Crystal; Space group; System; Functional; Remark; Result; experiment
orthorhombic CaC2O5; Fdd2; -; PBE; -; "ρ_calc 2.52 g/cm^3; signed distance to the hull of all other phases (positive above) 109 meV/atom; atomization energy per atom 5.98 eV per atom"; -
cubic ScNi2Zn; Fm-3m; -; r2SCAN; -; cell volume per atom 13.4 Å³ per atom; -
Co3O5; P-1; -; r2SCAN+rVV10; -; "largest atomic magnetic moment 0.26 μB; magnetisation μ_0M 0.00 T; energy by which FM order is favored over the best competing order -9 meV per magnetic atom"; -
orthorhombic Mg2Ti3NbSn2; Pmm2; -; r2SCAN; -; "largest atomic magnetic moment 0.28 μB; magnetisation μ_0M 0.04 T; spin polarization ratio at the Fermi energy (absolute value) 5 %; energy by which FM order is favored over the best competing order 4 meV per magnetic atom"; -
hexagonal BaPtSb; P6_3/mmc; -; r2SCAN; -; "ρ_calc 8.41 g/cm^3; signed distance to the hull of all other phases (positive above) 7 meV/atom; atomization energy per atom 4.51 eV per atom; DOS at E_F 0.88 per eV per atom"; -
tetragonal Mn2NBr; I-42d; -; r2SCAN; -; net magnetization 0.00 μB/atom; -
orthorhombic AgBiSCl2; Cmcm; -; PBE; -; cell volume per atom 25.1 Å³ per atom; volume = 24.02 Å³/atom (diffraction)
orthorhombic NiReO4; Cmmm; -; PBE; -; cell volume per atom 10.5 Å³ per atom; -
orthorhombic BaMgTe2; Pnma; -; r2SCAN+rVV10; -; net magnetization 0.00 μB/atom; -
orthorhombic TlCuSb2Te4; Cmc2_1; temperature: 300; a constant relaxation time in r2SCAN with spin-orbit coupling; -; Seebeck coefficient S at 300 K and zero doping -151 μV K⁻¹; -
monoclinic Tl4(SeO3)(SeO4); Cm; -; r2SCAN+rVV10; -; signed distance to the hull of all other phases (positive above) 6 meV/atom; -
tetragonal ScIrPt2; P4/mmm; -; r2SCAN; -; cell volume per atom 15.4 Å³ per atom; -
Sc2MnAu3; C2/m; -; r2SCAN; -; ΔE_f -0.70 eV per atom; -
monoclinic SmLuO3; Cm; -; PBE; -; ΔE_f -3.43 eV per atom; -
rhombohedral ScMnRh4Sb2; R-3m; -; r2SCAN; -; "ρ_calc 9.76 g/cm^3; atomization energy per atom 4.91 eV per atom; DOS at E_F 0.54 per eV per atom"; -
monoclinic LiPd2GaO6; C2; -; r2SCAN; -; net magnetization 0.00 μB/atom; -
triclinic Re3SbTe3; P-1; -; HSE06; -; computed bandgap 0.39 eV; -
tetragonal PaUTe8; P4/mcc; -; r2SCAN; the magnetic order is undecided; net magnetization 0.00 μB/atom; -
orthorhombic VMnBC; Cmcm; -; r2SCAN; -; "ρ_calc 6.19 g/cm^3; signed distance to the hull of all other phases (positive above) 21 meV/atom; atomization energy per atom 5.94 eV per atom; DOS at E_F 0.37 per eV per atom"; -
monoclinic Sr2Mn3O8; C2/m; -; r2SCAN+U; the magnetic order is undecided; net magnetization 0.69 μB/atom; -
tetragonal NdMnNiGe2; P4_2/mmc; -; r2SCAN; 4f moments left out; net magnetization 0.00 μB/atom; -
hexagonal Ba3TaSb2As3; P6_3/mcm; -; r2SCAN; -; net magnetization 0.00 μB/atom; -
monoclinic LiEuGaS3; C2/m; -; r2SCAN; -; ΔE_f -1.42 eV per atom; -
NaH2P3O6F6; C2/c; -; PBE0; -; ΔE_f -2.33 eV per atom; -
tetragonal TiNb4SiB2; I4/mcm; -; r2SCAN; -; "ρ_calc 7.00 g/cm^3; atomization energy per atom 6.64 eV per atom; DOS at E_F 0.67 per eV per atom"; -
hexagonal HfCo3B2; P6/mmm; -; r2SCAN; -; cell volume per atom 10.0 Å³ per atom; volume = 10.27 Å³/atom (diffraction)
orthorhombic Ba2In2O5; -; -; PBE; -; "ρ_calc 6.15 g/cm^3; signed distance to the hull of all other phases (positive above) -10 meV/atom; atomization energy per atom 4.71 eV per atom"; -
cubic Ba2MnReO6; Fm-3m; -; r2SCAN; -; "largest atomic magnetic moment 4.11 μB; magnetisation μ_0M 0.34 T; spin polarization ratio at the Fermi energy (absolute value) 100 %"; saturation moment per atom = 0.391 μB
HfTiNi2Si2; Pmn21; -; PBE; -; signed distance to the hull of all other phases (positive above) 9 meV/atom; -
Ni5Be4B; P4/m; -; r2SCAN; -; "largest atomic magnetic moment 0.20 μB; magnetisation μ_0M 0.14 T; spin polarization ratio at the Fermi energy (absolute value) 2 %; energy by which FM order is favored over the best competing order 2 meV per magnetic atom"; -
TiTaC2; P63/mmc; -; r2SCAN; -; "ρ_calc 9.73 g/cm^3; signed distance to the hull of all other phases (positive above) 85 meV/atom; atomization energy per atom 7.78 eV per atom; DOS at E_F 0.32 per eV per atom"; -
rhombohedral CoIr2Pd2; R-3m; -; r2SCAN; -; "ρ_calc 15.65 g/cm^3; signed distance to the hull of all other phases (positive above) 48 meV/atom; atomization energy per atom 5.40 eV per atom; DOS at E_F 0.87 per eV per atom"; -